Computed values

[vdW-DF2] ZrPI [P3m1, no. 156]: conduction-band effective mass = 1.45 m₀
[PBEsol] NiVTe4 [P2_1/m, no. 11], +2.4% uniaxial deformation along [010]: V/N = 23.9 Å³ per atom
[LDA] CrS2 (chromium disulfide) [I-42d, no. 122]: density of states N(E) averaged over approximately EF ± 0.2 eV = 0.460 states/eV per atom, spin polarisation in the vicinity of the Fermi level = 70.23 %, maximum local spin moment = 2.195 μ_B, energy relative to the 1T phase = 315.4 meV per atom
[PBEsol] Sr2ZrSnO6 [I4/m, no. 87]: ΔEf = -2.89 eV atom⁻¹
[PBE] TiNbMo2 [C2/m, no. 12]: minimum optical phonon frequency ω_min at the Γ point (imaginary modes negative) = 160.6 cm⁻¹
[PBEsol] FeCo2Pt [Pmmm, no. 47]: ΔEf = -0.03 eV atom⁻¹
[LDA+U] Li2PbTiO4 [I-4m2], at 4 GPa: V/N = 11.9 Å³ per atom
[PBEsol] Nb5SiC6 [P31m, no. 157]: ΔEf = -0.24 eV atom⁻¹
[PBE] TiRuPtAl [P4mm]: density of states N(E) averaged over approximately EF ± 0.2 eV = 0.517 states/eV per atom, Fermi-surface average of vF = 3.317 10⁵ m/s
[mBJ] ZnNi3O4 [R-3m, no. 166], (0001)-plane biaxial strain: +1%: maximum local spin moment = 1.729 μ_B
[LDA] Mg2GeSiN4 [Pc, no. 7], +2% uniaxial deformation along [100]: length of lattice vector a = 5.149 Å, lattice constant b = 6.459 Å, cell length c = 5.334 Å, density = 3.845 g/cc, mean distance to the closest neighbouring atom = 1.852 Å, shortest Si–neighbor distance in the first coordination shell = 1.745 Å
[PBE] cubic tantalum(IV) carbide, +2% uniaxial deformation along [111]: length of lattice vector a = 4.491 Å, density = 14.16 g/cc, mean distance to the closest neighbouring atom = 2.245 Å, shortest Ta–neighbor distance in the first coordination shell = 2.245 Å, maximum first-shell bond length around tantalum = 2.245 Å, mean transverse strain ε_trans = -0.552 % [experiment: unstrained TaC (Fm-3m): density 14.48 g/cm³ (theoretical (fully dense)); unstrained TaC (rock-salt, Fm-3m): a = 4.44 Å]
[PBE] AgCuAl2 [P2/m, no. 10], (001)-plane biaxial strain: +2.4%: V/N = 15.7 Å³ per atom
[MACE-MPA-0 (machine-learned potential)] K2SnO3 (potassium metastannate) [Pnma, no. 62], (100)-plane biaxial strain: +3%: strain-induced change in total energy = 8.719 meV per atom, half-trace of the in-plane stress tensor (compression negative) = 2.340 GPa
[PBE+D3(BJ)] InSbTe3 [C2/m, no. 12]: density of states N(E) averaged over approximately EF ± 0.4 eV = 0.299 states/eV per atom, energy relative to the P-1 ordering = 2.303 meV per atom
[LDA] Mo4FeCoB4 [P4/m, no. 83], (110)-plane biaxial strain: +2%: density of states N(E) averaged over approximately EF ± 0.2 eV = 0.618 states/eV per atom, spin polarisation in the vicinity of the Fermi level = -12.05 %, maximum local spin moment = 2.080 μ_B
[PBE] TaNbC2 [P4/mmm, no. 123], P = 2.5 GPa: density of states N(E) averaged over approximately EF ± 0.2 eV = 0.334 states/eV per atom, Fermi-surface average of vF = 8.663 10⁵ m/s
[PBE] Y2Tl5In [I4/mmm]: ΔEf = -0.26 eV atom⁻¹
[GFN1-xTB (tight binding)] rock-salt TiN [Fm-3m], +1.5% uniaxial strain along [111]: V/N = 9.2 Å³ per atom [experiment: unstrained TiN (Fm-3m): volume 9.49 Å³/atom (diffraction)]
[PBE] LiNbO3-type magnesium metasilicate, (0001)-plane biaxial strain: -2.4% (remark: without LO-TO splitting): highest optical phonon frequency at Γ = 845 cm⁻¹ [experiment: unstrained MgSiO3 (R-3): highest zone-centre phonon 802 cm⁻¹ (powder, 293 K, Raman spectroscopy)]
[PBE] HgCdSeTe [Amm2, no. 38]: V/N = 28.9 Å³ per atom
[SevenNet-l3i5 (machine-learned potential)] SnSi2Ge3 [P3m1, no. 156], +1% [0001] uniaxial strain, lateral dimensions fixed: minimum optical phonon frequency ω_min at the Γ point (imaginary modes negative) = 53.20 cm⁻¹
[MACE-MPA-0 (machine-learned potential)] La4Zr3O12 [R-3, no. 148], shear strain of +1.5% between the [11-20] and [0001] directions: strain-induced change in total energy = 0.700 meV per atom, shear stress = 1.060 GPa
[PBEsol] Al5P4As [Cm]: reciprocal of the direction-averaged inverse hole effective mass = 0.361 m₀
[optB88-vdW] Mo3ReS8 [Pmm2, no. 25], +1.5% uniaxial deformation along [100]: density of states N(E) averaged over approximately EF ± 0.4 eV = 0.255 states/eV per atom
[HSE06@PBE] orthorhombic tridymite (silicon(IV) oxide) [C222_1, no. 20], (001)-plane biaxial strain: -2%: calculated E_gap = 7.31 eV [experiment: unstrained SiO2 (quartz, P3121): band gap 9.0 eV (approximate)]
[MACE-MPA-0 (machine-learned potential)] FeCoNi [P3m1, no. 156], -2% uniaxial deformation along [0001]: strain-induced change in total energy = 3.848 meV per atom, uniaxial stress (+ tensile, − compressive) = -5.476 GPa
[PBE] cubic SrRuO3 [Pm-3m], at 10 GPa: net spin moment = 0.31 Bohr magnetons per atom [experiment: SrRuO3 (GdFeO3-type orthorhombic perovskite, Pnma) at ambient pressure: saturation moment per atom 0.32 μB (approximate)]
[PBE+D3(BJ)] MoPtS4 [P-3m1, no. 164], +1% uniaxial deformation along [0001]: length of lattice vector a = 3.236 Å, cell length c = 23.36 Å, density = 6.574 g/cc, mean distance to the closest neighbouring atom = 2.419 Å, shortest Pt–neighbor distance in the first coordination shell = 2.398 Å, maximum first-shell bond length around platinum = 2.460 Å
[GFN1-xTB (tight binding)] gamma-trisilicon tetranitride [Fd-3m, no. 227], P = 15 GPa: ΔH relative to P63/m = -135.8 meV per atom
[AM05] BaSr2Hf3O9 [P4/mmm]: conduction-band effective mass = 0.45 m₀
[revPBE] Na3SbO4 (trisodium antimonate) [I-43m, no. 217]: reciprocal of the direction-averaged inverse hole effective mass = 2.279 m₀